Zn6ZrO8 in #225 by PBEsol+U+D3(BJ)-ATM => wavenumber of the lowest-lying optical phonon at the Brillouin zone centre (negative if imaginary) 58.92 cm^-1, relative permittivity εr (electronic contribution, averaged over directions) 4.926, long-wavelength index of refraction (isotropic average) 2.220, linear birefringence (e-ray index minus o-ray index) 0.000
MgAlIn2 in #119, (001)-plane biaxial strain: +3% by r2SCAN (remark: doubtful) => strain energy Es 7.627 meV/atom
beta-KrF2 in P42/mnm, at 2 GPa by BEEF-vdW => wavenumber of the lowest-lying optical phonon at the Brillouin zone centre (negative if imaginary) 37.84 cm^-1
ZrHfSe2Te2 in #10 by vdW-DF3-opt2 => formation energy -1.13 eV per atom
Na3Ag2AuF6 in #12, (001)-plane biaxial strain: +1.6%, cell clamped out of plane by PBEsol (remark: without LO-TO splitting) => top zone-centre optical mode 513 cm^-1
AgAu2PSe4 in #23, under 1.5 GPa pressure by SOGGA => computed E_gap 0.00 eV
Sr2AlNbO6 in I4/m, +2.4% uniaxial strain along [110] by r2SCAN (remark: doubtful) => total (electronic + ionic) dielectric constant 29.9; vs observed: unstrained SrAl0.5Nb0.5O3 (alloy, cubic perovskite, Fm-3m): static permittivity 18.7 (90 K, at 10 kHz)
BaScGaTe4 in #111 by r2SCAN => wavenumber of the lowest-lying optical phonon at the Brillouin zone centre (negative if imaginary) 28.74 cm^-1, relative permittivity εr (electronic contribution, averaged over directions) 6.618, long-wavelength index of refraction (isotropic average) 2.572, linear birefringence (e-ray index minus o-ray index) 0.291
MnGa in #63 by r2SCAN (remark: without LO-TO splitting) => top zone-centre optical mode 258 cm^-1
delta-TaNO, (001)-plane biaxial strain: +0.75% by B3LYP => computed minimum vertical band gap 2.925 eV; vs observed: unstrained TaNO (C2/m): smallest direct gap 2.59 eV (powder, optical)
Sb2O5 in Fdd2, -2% biaxial strain in the (001) plane by r2SCAN+D3(BJ)-ATM => computed minimum vertical band gap 2.000 eV
Pt3Au6ZnHg2 in #35, (100)-plane biaxial strain: -1% by r2SCAN (remark: without LO-TO splitting) => top zone-centre optical mode 168 cm^-1
Ta4MoC4 in #87 by HSE06 => computed E_gap 0.00 eV
fluorite-type PtSn2 in #225 by HSE03 => atomic volume 22.6 Å³ per atom; vs observed: volume 22.25 Å³/atom (diffraction)
ordered In0.4Ga0.6Sb in #119 by HSE06 => electron effective mass m* 0.02 m_e
Sc2GeTe in R3m by revTPSS => atomic volume 22.8 Å³ per atom
Ru2Rh3Al5 in #123 by PBEsol => C33 375.1 GPa, C44 121.6 GPa, polycrystalline Poisson's ratio ν (Hill average) 0.263, longitudinal acoustic velocity (polycrystalline average) 6.795 km/s, speed of sound (shear waves, polycrystal) 3.853 km/s, Debye characteristic temperature from elastic data 540.8 K
KGaO2 in Pna21, on the lattice of KAlO2 by r2SCAN => ⟨dNN⟩ 1.996 Å, Ga-site bond length averaged over the 4 nearest neighbours 1.826 Å
Fe2Zn2OSe3 in C222 by PBEsol => net magnetic moment μ 0.00 Bohr magnetons per atom
InSc2Hf in P4/mmm by PBEsol (remark: without LO-TO splitting) => top zone-centre optical mode 202 cm^-1
Sc2O3 (scandium oxide) in #12 by r2SCAN => D_calc 3.808 g/cm^3, ⟨dNN⟩ 2.032 Å, a-axis lattice constant 11.82 Å, unit cell dimension b 3.152 Å, c 6.756 Å, conventional unit cell angle β 107.2 deg; vs observed: Sc2O3 (Ia-3): density 3.86 g/cm³ (calculated theoretical (pore-free) density)
CaMnCr4Se8 in #216, -1% uniaxial strain parallel to [111] by r2SCAN (remark: without LO-TO splitting) => top zone-centre optical mode 288 cm^-1
BaIr2O6 in #162 by LDA => DOS within ~0.2 eV of EF 0.666 states/eV per atom
Nb2AuC in R-3m, +1.5% biaxial strain in the (10-10) plane by HSE06 => DOS within ~0.2 eV of EF 0.402 states/eV per atom, average Fermi velocity 5.883 10⁵ m/s, strain energy Es 8.033 meV/atom, avg. in-plane stress (+ = tension) 5.690 GPa
Ge5C in #187 by r2SCAN => atomic volume 19.1 Å³ per atom
CaMgBiCl in #166 by HSE06+D3 => wavenumber of the lowest-lying optical phonon at the Brillouin zone centre (negative if imaginary) 49.31 cm^-1
SiGeN2O in #1, (001)-plane biaxial strain: +1.5%, cell clamped out of plane by HSE06 (remark: without LO-TO splitting) => top zone-centre optical mode 958 cm^-1
Ti2VIr2CuGa2 in #115 by PBEsol+DMFT => max. long-lived d moment (PM state) 1.840 μB, maximum instantaneous local moment of a d shell 2.491 μB
In2Al3GaAs4P2 in #8, under 1 GPa pressure by N12 => atomic volume 22.9 Å³ per atom
BeO (beryllium oxide) in #136, +2% strain along the [110] axis, no transverse cell relaxation by PBEsol (remark: without LO-TO splitting) => top zone-centre optical mode 957 cm^-1; vs observed: unstrained BeO (bromellite, P63mc): highest zone-centre phonon 1097 cm⁻¹ (Raman)
LaCuSb2 in #129 by r2SCAN+SOC (remark: doubtful) => DOS within ~0.2 eV of EF 0.280 states/eV per atom
CdAu2Sn in Pm by optB86b-vdW => DOS within ~0.2 eV of EF 0.333 states/eV per atom, average Fermi velocity 9.069 10⁵ m/s